Computed values

* vanadyl molybdate in P4/n, nanosheet, 1 layer: vdW-DF-cx theoretical band gap E_g 0.00 eV [lab value: bulk VMoO5 (P4/n): band gap 1.6 eV (photoacoustic spectroscopy)]